Task: estimate the HSE result for Ge2H6NaRb (space group Pm) (on the lattice of KNaGe2H6).
Answer: calculated band gap 2.93 eV

Task: estimate the HSE12 result for NbGa intermetallic (space group Cmcm).
Answer: calculated band gap 0.00 eV

Task: estimate the GW (G0W0@PBEsol) result for TiNb2Ru (space group F-43m) (at 9 GPa).
Answer: calculated band gap 0.00 eV

Task: estimate the HSE result for nickel gallium silicide (Ni3GaSi2) (space group P6/mmm).
Answer: calculated band gap 0.00 eV

Task: estimate the WC result for CsKLi4LaAcAs4 (space group Cm).
Answer: calculated band gap 1.04 eV

Q: What does AM05 give for Ba2ZrGeO6 (space group P4/mmm) (on the lattice of Ba2ZrSnO6)?
A: The calculated band gap is 1.12 eV.

Q: What does HSE give for CNVW (space group Pm) (on the lattice of TaWCN)?
A: The calculated band gap is 0.00 eV.

Task: estimate the HSEsol result for lead titanium fluoride (PbTiF6) (space group Fm-3m) (on the lattice of CaTiF6).
Answer: calculated band gap 4.33 eV

Task: estimate the r²SCAN result for TiSe2 (space group I41/amd).
Answer: calculated band gap 0.00 eV
When TiSe2 (1T, normal state (1x1x1), P-3m1) is measured, the band gap is 0.07 eV (300 K, earlier equilibrium experiments).

Task: estimate the GGA-PBEsol result for CoLuOP (space group P4/nmm) (-0.75% biaxial strain in the (001) plane).
Answer: calculated band gap 0.00 eV

Q: What does HSE06+D3 give for vanadium(V) fluoride (VF5) (space group P4/n) (at 3 GPa)?
A: The calculated band gap is 5.27 eV.

Task: estimate the HSE result for LiNbO3-type ZnTiO3 (space group R3c) (-1.5% biaxial strain in the (0001) plane).
Answer: calculated band gap 4.54 eV
When unstrained ZnTiO3 (R-3) is measured, the band gap is 3.06 eV.

Task: estimate the HSE result for W2GeC (space group P63/mmc).
Answer: calculated band gap 0.00 eV

Task: estimate the rVV10 result for Bi2Cu2O2SSe (space group P4mm) (+2.4% uniaxial strain along [001]).
Answer: calculated band gap 0.40 eV
Measurements on unstrained BiCuOS0.5Se0.5 (alloy, P4/nmm) find a band gap of 0.89 eV (infrared diffuse reflectance).

Task: estimate the DD-r2SCANH result for ordered Ga0.75Al0.25N (space group P3m1).
Answer: calculated band gap 4.13 eV
Experimentally, Ga0.75Al0.25N (alloy, P63mc) has a band gap of 3.95 eV (film, 106 nm, 300 K, spectroscopic ellipsometry).

Task: estimate the DFT-LDA result for sodium chromium hydride (Na3CrH6) (space group R-3).
Answer: calculated band gap 1.55 eV

Task: estimate the HSE result for AgHg2S2Se2Tl (space group Cm).
Answer: calculated band gap 0.00 eV

Q: What does HISS give for Mg2Y intermetallic (space group P6/mmm)?
A: The calculated band gap is 0.00 eV.

Q: What does HSE12s give for HfTe (space group P-6m2)?
A: The calculated band gap is 0.00 eV.

Q: What does TM give for Hf2Se3Te3Ti (space group P3m1) (at 0.5 GPa)?
A: The calculated band gap is 0.00 eV.

Q: What does BLYP give for indium gallium aluminum phosphide (In2GaAlP4) (space group R3m) (on the lattice of In2GaAlAs4)?
A: The calculated band gap is 0.36 eV.
Experiment gives unstrained Al0.25Ga0.25In0.5P (alloy, F-43m) a band gap of 2.25 eV (disordered alloy, at direct-indirect crossover composition).

Task: estimate the HSE result for MnO (space group R3m) (on the lattice of CoO) (remark: doubtful).
Answer: calculated band gap 1.34 eV
Measurements on unstrained MnO (Fm-3m) find a band gap of 3.6 eV.

Q: What does HSE give for dihafnium silicide (Hf2Si) (space group I4/mcm) (+1.2% biaxial strain in the (001) plane)?
A: The calculated band gap is 0.00 eV.

Task: estimate the r2SCAN+D3(BJ) result for In2SSe2 (space group C2/m).
Answer: calculated band gap 0.83 eV

Q: What does GW (G0W0@r2SCAN) give for barium lanthanum ruthenium oxide (Ba2LaRuO6) (space group R-3) (+0.75% biaxial strain in the (0001) plane) (remark: not the ground state)?
A: The calculated band gap is 1.87 eV.

Task: estimate the HSE result for barium silver selenide (BaAg2Se2) (space group I4/mmm).
Answer: calculated band gap 1.60 eV

Task: estimate the HSE result for AlB7N8 (space group P3m1) (+1% biaxial strain in the (0001) plane).
Answer: calculated band gap 4.90 eV

Task: estimate the HSE result for palladium nickel silicide (PdNiSi2) (space group P4/mmm).
Answer: calculated band gap 0.00 eV

Q: What does HSE give for 4H-carborundum?
A: The calculated band gap is 3.22 eV.
Experiment gives it a band gap of 3.26 eV (4H, 300 K).

Task: estimate the r²SCAN result for ordered MgS0.5Te0.5 (space group P3m1) (-1% uniaxial strain along [0001]).
Answer: calculated band gap 2.20 eV

Task: estimate the r2SCAN+SOC result for SrAgIn intermetallic (space group Imm2).
Answer: calculated band gap 0.00 eV

Q: What does evGW0@r2SCAN give for rubidium iodate (RbIO3) (space group Pmn2_1) (on the lattice of CsIO3)?
A: The calculated band gap is 4.93 eV.
When unstrained RbIO3 (R3m) is measured, the band gap is 4.0 eV (powder).